How well do first-principles methods describe RbVO3 (Pbcm)?

### Volume
| source | value | notes |
|---|---|---|
| PBE | 18.48 Å³/atom | calculated |
| HSE06 | 17.91 Å³/atom | calculated |
| r²SCAN+rVV10 | 16.64 Å³/atom | calculated |
| PBEsol | 17.03 Å³/atom | calculated |
| PBE+U | 18.64 Å³/atom | calculated |
| PET-OMAD-S (machine-learned potential) | 17.08 Å³/atom | calculated |
| r2SCAN | 17.21 Å³/atom | calculated |
| r²SCAN+U | 17.22 Å³/atom | calculated |
| experiment | 17.18 Å³/atom | diffraction |

### Band gap
| source | value | notes |
|---|---|---|
| BLYP | 3.04 eV | calculated |
| mBEEF | 3.35 eV | calculated |
| r²SCAN+rVV10 | 3.45 eV | calculated |
| GW (G0W0@r²SCAN) | 5.64 eV | calculated |
| r²SCAN+U | 3.49 eV | calculated |
| PBE | 3.02 eV | calculated |
| r2SCAN | 3.45 eV | calculated |
| G0W0 with spin-orbit coupling | 5.64 eV | calculated |
| DD-r²SCANH with spin-orbit coupling | 6.43 eV | calculated |
| HSE06 | 4.69 eV | calculated |
| PBEsol | 3.01 eV | calculated |
| experiment | 3.1 eV | powder, 295 K, diffuse reflectance |

### Bulk modulus
| source | value | notes |
|---|---|---|
| r²SCAN+U | 29 GPa | calculated |
| r2SCAN | 29 GPa | calculated |
| r²SCAN+rVV10 | 34 GPa | calculated |
| experiment | 42.9 GPa | single crystal, linear P-V fit, diamond-anvil single-crystal XRD |